{"formula": "RbKSc2Sb2O", "sg": "I4mm", "xc": "revTPSS", "theoretical band gap [eV]": 0.00}
{"formula": "NaHgPbSb", "sg": "F-43m", "xc": "r²SCAN", "volume [Å³/atom]": 28.5}
{"formula": "GeSb4STe6", "sg": "P-3m1", "xc": "r²SCAN", "remark": "doubtful: it includes the strain energy of another functional's geometry", "formation enthalpy [eV atom⁻¹]": -0.13}
{"formula": "VCrP8", "sg": "C2", "case": "cell parameters taken from TiCrP8", "xc": "r²SCAN", "remark": "doubtful", "average DOS within approximately ±0.2 eV of the Fermi level [states/eV per atom]": 0.138, "spin polarisation near the Fermi level [%]": -23.86, "largest atomic spin magnetic moment [μ_B]": 1.773}
{"formula": "TiCo3", "sg": "Fm-3m", "xc": "GGA-PBEsol", "volume [Å³/atom]": 11.4, "observed": "TiCo3 (Pm-3m): volume 11.38 Å³/atom (diffraction)"}
{"formula": "La2Rh3Ag", "sg": "R-3m", "xc": "HSE", "formation enthalpy [eV atom⁻¹]": -0.62}
{"formula": "OsAsSe", "sg": "P21/c", "xc": "HSE", "volume [Å³/atom]": 17.5}
{"formula": "La3Ag2NiSn3", "sg": "P-62m", "xc": "GGA-PBEsol", "average DOS within approximately ±0.2 eV of the Fermi level [states/eV per atom]": 0.735, "Hill shear modulus [GPa]": 33.76, "Young's modulus (Voigt–Reuss–Hill average) [GPa]": 88.13, "elastic stiffness constant C11 [GPa]": 114.9, "elastic stiffness constant C12 [GPa]": 47.90, "elastic stiffness constant C13 [GPa]": 61.77}
{"formula": "YNiMn", "sg": "Pmma", "xc": "HSE", "remark": "doubtful: it includes the strain energy of another functional's geometry", "formation enthalpy [eV atom⁻¹]": 0.65}
{"formula": "NbRuMo4", "sg": "Cmmm", "xc": "SevenNet-0 (machine-learned potential)", "Hill shear modulus [GPa]": 40.29, "Young's modulus (Voigt–Reuss–Hill average) [GPa]": 114.5, "polycrystalline Poisson's ratio ν (Hill average)": 0.421, "longitudinal acoustic velocity (polycrystalline average) [km s⁻¹]": 5.439, "transverse sound velocity vt of the polycrystalline aggregate [km s⁻¹]": 2.004, "elastic Debye temperature θD [K]": 269.1}
{"formula": "LiFeBr2I2", "sg": "C2", "case": "+1.5% biaxial strain in the (001) plane, other dimensions held", "xc": "HSE", "theoretical band gap [eV]": 2.66}
{"formula": "Tl4CdHgSi2Te8", "sg": "P-42m", "xc": "HSE", "remark": "doubtful: it includes the strain energy of another functional's geometry", "formation enthalpy [eV atom⁻¹]": -0.32}